Calculated properties

PBEsol gives tetragonal Bi2O2Se (space group I4/mmm, no. 139) (uniaxial strain ε = +3% along [001]) a lattice constant a of 3.853 angstrom, a unit cell dimension c of 12.51 angstrom, a density of 9.457 g/cc, an average nearest-neighbor distance of 2.512 angstrom, a distance from selenium to the closest atom in its first coordination shell of 3.286 angstrom and a maximum distance from Se to its first-shell neighbors of 3.853 angstrom. Experiment gives unstrained Bi2O2Se (tetragonal layered, I4/mmm) a = 3.88, c = 12.16 Å. PBEsol predicts that orthorhombic In2Ga2P3As (space group Pmm2, no. 25) has a lattice constant a of 4.033 angstrom, a unit-cell edge length b of 8.040 angstrom, a unit cell dimension c of 5.745 angstrom, a density of 4.787 g/cc and an average nearest-neighbor distance of 2.431 angstrom. PBE gives tetragonal Ca2Co3Sb4 (space group I4/mmm, no. 139) a lattice constant a of 4.361 angstrom and a unit cell dimension c of 40.60 angstrom. PBE+U predicts that triclinic KS2VO7 (space group P1, no. 1) has a lattice constant a of 5.233 angstrom, a unit-cell edge length b of 5.234 angstrom and a unit cell dimension c of 14.24 angstrom. PBEsol predicts that Co7Cu3 (space group Amm2) has a lattice constant a of 4.010 angstrom, a unit-cell edge length b of 2.454 angstrom, a unit cell dimension c of 21.64 angstrom, a density of 9.408 g/cc, an average nearest-neighbor distance of 2.439 angstrom and a distance from cobalt to the closest atom in its first coordination shell of 2.419 angstrom. PBE gives rhombohedral InGaAl3N5 (space group R3m, no. 160) ((0001)-plane biaxial strain: +2%) a lattice constant a of 3.281 angstrom, a unit cell dimension c of 39.46 angstrom, a density of 4.543 g/cc, an average nearest-neighbor distance of 1.938 angstrom, a distance from nitrogen to the closest atom in its first coordination shell of 1.875 angstrom and a maximum distance from N to its first-shell neighbors of 2.102 angstrom. PBE predicts that cubic Zr6Ir7Ni8Al8 (space group Fm-3m, no. 225) has a lattice constant a of 12.08 angstrom. PBEsol gives Ni5Al3 (space group Cmmm) (-2% biaxial strain in the (001) plane) a lattice constant a of 6.449 angstrom, a unit-cell edge length b of 7.241 angstrom, a unit cell dimension c of 3.793 angstrom, a density of 7.021 g/cc, an average nearest-neighbor distance of 2.398 angstrom and a distance from nickel to the closest atom in its first coordination shell of 2.370 angstrom. Experimentally, unstrained Ni5Al3 (Cmmm) has a density of 6.7 g/cm³. PBE predicts that monoclinic Sn4GeSi3 (space group Pm, no. 6) (uniaxial strain ε = -3% along [010]) has a lattice constant a of 7.543 angstrom, a unit-cell edge length b of 4.160 angstrom, a unit cell dimension c of 7.586 angstrom, a density of 4.689 g/cc, an average nearest-neighbor distance of 2.557 angstrom and a distance from silicon to the closest atom in its first coordination shell of 2.440 angstrom. PBE gives orthorhombic Zn6CN2Te (space group Pmn21, no. 31) ((100)-plane biaxial strain: +2.4%) a lattice constant a of 9.792 angstrom, a unit-cell edge length b of 6.256 angstrom, a unit cell dimension c of 6.624 angstrom, a density of 4.582 g/cc, an average nearest-neighbor distance of 1.984 angstrom and a distance from zinc to the closest atom in its first coordination shell of 1.914 angstrom. PBE gives Zn5SSe3Te (space group Imm2) (+1.6% biaxial strain in the (001) plane) a lattice constant a of 4.150 angstrom, a unit-cell edge length b of 4.151 angstrom, a unit cell dimension c of 28.20 angstrom, a density of 4.947 g/cc, an average nearest-neighbor distance of 2.489 angstrom and a distance from selenium to the closest atom in its first coordination shell of 2.497 angstrom. PBE gives Pd5Hg (space group P3m1) a lattice constant a of 2.880 angstrom, a unit cell dimension c of 27.25 angstrom, a density of 12.43 g/cc, an average nearest-neighbor distance of 2.797 angstrom, a distance from mercury to the closest atom in its first coordination shell of 2.880 angstrom and a maximum distance from Hg to its first-shell neighbors of 2.891 angstrom. PBEsol gives wurtzite CdSe a lattice constant a of 4.296 angstrom, a unit cell dimension c of 7.012 angstrom, a density of 5.672 g/cc and an average nearest-neighbor distance of 2.629 angstrom. Experimentally, it has a = 4.3 Å (hexagonal, point group 6mm, single crystal) and a density of 5.67 g/cm³ (hexagonal). PBEsol predicts that hexagonal CoSe (space group P63/mmc, no. 194) (uniaxial strain ε = -3.6% along [0001]) has a lattice constant a of 3.589 angstrom, a unit cell dimension c of 4.919 angstrom, a density of 8.344 g/cc, an average nearest-neighbor distance of 2.410 angstrom, a distance from cobalt to the closest atom in its first coordination shell of 2.410 angstrom and a maximum distance from Co to its first-shell neighbors of 2.460 angstrom. When unstrained CoSe (P63/mmc) is measured, the density is 7.65 g/cm³ (288 to 298 K). When unstrained CoSe (hP4, P63/mmc) is measured, a = 3.62 Å. PBE+D3(BJ) predicts that trigonal Te ((11-20)-plane biaxial strain: -1.5%) has a lattice constant a of 4.271 angstrom, a unit cell dimension c of 5.871 angstrom, a density of 6.760 g/cc, an average nearest-neighbor distance of 2.927 angstrom, a distance from tellurium to the closest atom in its first coordination shell of 2.927 angstrom and a maximum distance from Te to its first-shell neighbors of 2.929 angstrom. Measurements on unstrained Te (metallic, P3121) find a density of 6.25 g/cm³ (293 K). Measurements on unstrained Te (trigonal (A8), P3121) find a = 4.457, c = 5.927 Å. PBE gives cubic Sc2Mn21C6 (space group Fm-3m, no. 225) a lattice constant a of 10.56 angstrom. PBEsol gives trigonal RuIrCo (space group P3m1, no. 156) a lattice constant a of 2.643 angstrom, a unit cell dimension c of 6.323 angstrom, a density of 15.29 g/cc, an average nearest-neighbor distance of 2.553 angstrom, a distance from iridium to the closest atom in its first coordination shell of 2.591 angstrom and a maximum distance from Ir to its first-shell neighbors of 2.683 angstrom. PBE+D3(BJ) gives trigonal InGa7Se7S (space group P3m1, no. 156) a lattice constant a of 3.788 angstrom, a unit cell dimension c of 32.02 angstrom, a density of 4.956 g/cc, an average nearest-neighbor distance of 2.476 angstrom, a distance from selenium to the closest atom in its first coordination shell of 2.484 angstrom and a maximum distance from Se to its first-shell neighbors of 2.488 angstrom. PBEsol predicts that orthorhombic Au6SnGe (space group Pmm2, no. 25) has a lattice constant a of 4.843 angstrom, a unit-cell edge length b of 5.900 angstrom, a unit cell dimension c of 5.001 angstrom, a density of 15.96 g/cc, an average nearest-neighbor distance of 2.867 angstrom and a distance from tin to the closest atom in its first coordination shell of 2.907 angstrom. PBEsol predicts that a two-dimensional (2D) nanosheet of WMoS4 has a lattice constant a of 3.144 angstrom, a unit-cell edge length b of 5.445 angstrom, an average nearest-neighbor distance of 2.394 angstrom, a vertical distance between the top and bottom atoms of 3.126 angstrom, a distance from molybdenum to the closest atom in its first coordination shell of 2.393 angstrom and a maximum distance from Mo to its first-shell neighbors of 2.398 angstrom. PBEsol predicts that MnP-type FeAs (space group Pnma) (+1.6% biaxial strain in the (001) plane) has a lattice constant a of 5.469 angstrom, a unit-cell edge length b of 3.270 angstrom, a unit cell dimension c of 5.886 angstrom, a density of 8.251 g/cc, an average nearest-neighbor distance of 2.314 angstrom and a distance from arsenic to the closest atom in its first coordination shell of 2.314 angstrom. Experiment gives FeAs (Pnma) a = 5.44, b = 3.371, c = 6.026 Å (diffraction, on the paper's own axes). Experiment gives unstrained FeAs (Pnma) a density of 7.83 g/cm³. PBEsol predicts that ScInGa2O6 (space group P-3m1) (+1% biaxial strain in the (0001) plane) has a lattice constant a of 3.344 angstrom, a unit cell dimension c of 11.77 angstrom, a density of 5.762 g/cc, an average nearest-neighbor distance of 1.985 angstrom, a distance from oxygen to the closest atom in its first coordination shell of 1.931 angstrom and a maximum distance from O to its first-shell neighbors of 2.196 angstrom. PBE predicts that tetragonal Ba2RuVO6 (space group P4/mmm, no. 123) (uniaxial strain ε = +1% along [110]) has a lattice constant a of 4.055 angstrom, a unit cell dimension c of 7.867 angstrom, a density of 6.709 g/cc, an average nearest-neighbor distance of 2.139 angstrom, a distance from vanadium to the closest atom in its first coordination shell of 1.872 angstrom and a maximum distance from V to its first-shell neighbors of 2.028 angstrom. PBEsol predicts that monoclinic In3Ga2AlSb6 (space group Cm, no. 8) ((001)-plane biaxial strain: +0.75%) has a lattice constant a of 23.42 angstrom, a unit-cell edge length b of 4.511 angstrom, a unit cell dimension c of 7.721 angstrom, a density of 5.366 g/cc, an average nearest-neighbor distance of 2.715 angstrom and a distance from aluminum to the closest atom in its first coordination shell of 2.667 angstrom.